Calculated properties

When TaCu (space group #166) is calculated with DFT (PBEsol), the DOS near E_F (about ±0.2 eV) is 0.765 states/eV per atom, the ⟨v_F⟩ is 5.402 10⁵ m/s and the relative energy E_rel vs. the CsCl-type polymorph is 81.86 meV atom⁻¹.

When Y4Pt3Ga (space group #25) (under biaxial strain of -1% in the (001) plane) is calculated with DFT (PBEsol), the DOS near E_F (about ±0.2 eV) is 0.698 states/eV per atom, the E(ε) − E(0) is 1.809 meV atom⁻¹ and the average in-plane normal stress (+ tensile, − compressive) is -1.311 GPa.

When CuAg (space group #51) (at the lattice parameters of AgAu) is calculated with HISS, the DOS near E_F (about ±0.2 eV) is 0.262 states/eV per atom.

When Ag7Cu (space group #225) is calculated with PBEsol+SOC, the DOS near E_F (about ±0.2 eV) is 0.287 states/eV per atom.

Experimentally, Co4N (Pm-3m) has an ordered moment of 1.75 μB (film, for Co, 17 K, polarised neutron reflectivity at 0.5 T). When Co4N (space group Pm-3m) (-2% uniaxial strain along [001]) is calculated with AM05+SOC, the DOS near E_F (about ±0.2 eV) is 1.349 states/eV per atom, the largest single-site spin moment (m_max) is 1.889 μ_B and the largest orbital moment magnitude on any atom is 0.144 μ_B.

We ran DFT (r2SCAN) on Mn6BGe2 (space group #189) (+1.5% strain applied along the [11-20] axis) and found that its DOS near E_F (about ±0.2 eV) is 0.477 states/eV per atom, its spin polarization near the Fermi level is -39.98 %, its largest single-site spin moment (m_max) is 3.387 μ_B, its E(ε) − E(0) is 1.686 meV atom⁻¹ and its axial stress under uniaxial loading (tensile positive) is 2.828 GPa.

When LaPtAuGa2 (space group P4/nmm) is calculated with WC, the DOS near E_F (about ±0.2 eV) is 0.535 states/eV per atom.

We ran BLYP on TaMo2 (space group Fd-3m) (on the lattice of TaCr2) and found that its DOS near E_F (about ±0.2 eV) is 1.214 states/eV per atom.